DFT results

MgHgZn2O4 in P3m1, (11-20) surface, 6.7 Å film by r2SCAN → E_vac − E_VBM 5.9 eV
alpha-stannous selenide, nanosheet, 3L by rev-vdW-DF2 → E_vac − E_VBM 4.5 eV; vs lab value: SnSe (orthorhombic (GeS-type, Pnma)): ionisation energy = 4.92 eV ((100) face, XPS secondary cut-off)